Simulation summary

Crystal	Symmetry	System	Theory	Atomic volume [Å³/atom]	lab value
ScMnBe4	P63mc, No. 186	-	DFT-r2SCAN	11.1	-
Cs2HfI6	Fm-3m	-	r²SCAN+rVV10	43.1	volume 43.46 Å³/atom (diffraction)
NaAu2Sn	P63/mmc, No. 194	-	DFT-r2SCAN	21.2	-
PrOs2Si2	I4/mmm	-	DFT-PBE	17.7	volume 17.20 Å³/atom (diffraction)
LiPO3	P4122	-	DFT-r2SCAN	13.4	LiPO3 (P21/c): volume 11.91 Å³/atom (diffraction)
cubic perovskite lead hafnate	-	-	DFT-PBE	14.5	PbHfO3 (Pbam): volume 13.97 Å³/atom (diffraction)
BaGeO2(OH)2	Fdd2	-	DFT-r2SCAN	13.0	-
LaGdSc2O6	Pmc21, No. 26	-	DFT-PBE	13.2	-
PtAu3Sn6	P3m1, No. 156	-	DFT-r2SCAN	23.6	-
Co2Ni4B3	I4/mcm, No. 140	without spin polarization	DFT-r2SCAN	8.5	-
MgPd2Cd	P4/mmm	no spin	DFT-r2SCAN	16.3	-
Ag3NbS4	I-42m, No. 121	-	vdW-DF-cx	20.9	-
KSrP	F-43m, No. 216	-	DFT-r2SCAN	33.9	-
ordered K0.5Na0.5BeN	Aea2, No. 41	-	DFT-PBE	13.7	-
MoGa2	Cmcm, No. 63	-	DFT-r2SCAN	15.1	-
Sc2Au2Tl	P4/mbm, No. 127	-	DFT-r2SCAN	20.6	-
FeB (iron monoboride)	Cmcm, No. 63	-	DFT-PBE	8.0	FeB (Pnma): volume 8.23 Å³/atom (300 K, diffraction)
KNaCaCl4	Imma, No. 74	-	r²SCAN+rVV10	30.2	-
Rb5Sb4	C2/m, No. 12	-	r²SCAN+rVV10	43.1	-
Li3CuB2	P3m1	-	DFT-r2SCAN	12.4	-
TlTeS2	C2, No. 5	-	DFT-PBE	28.5	-
Cs3Au3SbP	R3m	-	DFT-HSE06	36.4	-
Hf3Co4Sn	P4/mmm	-	DFT-r2SCAN	15.6	-
Y3Co2B2N3	I4/mmm, No. 139	-	DFT-r2SCAN	16.9	-
MnZrBr6	R-3, No. 148	-	r²SCAN+U+rVV10	28.3	-
CoF3 (cobalt trifluoride)	C2/c, No. 15	-	DFT-r2SCAN	12.0	CoF3 (R-3c): volume 12.09 Å³/atom (diffraction)
PdVO3(SO4)	P21, No. 4	-	r²SCAN+rVV10	14.2	-
BaRh2Sb2	I4/mmm	no spin	DFT-r2SCAN	25.0	-
Na5Co3O8	P1, No. 1	-	r²SCAN+U	10.5	-
Li2(IO3)2(O2)	P1, No. 1	-	DFT-PBEsol	14.8	Li2(IO3)2(O2) (P21/c): volume 14.40 Å³/atom (diffraction)
CrF3	Fd-3m	-	DFT-r2SCAN	16.4	-
LiBeH3	C2/c	-	DFT-r2SCAN	7.8	LiBeH3 (Pnma): volume 6.30 Å³/atom (diffraction)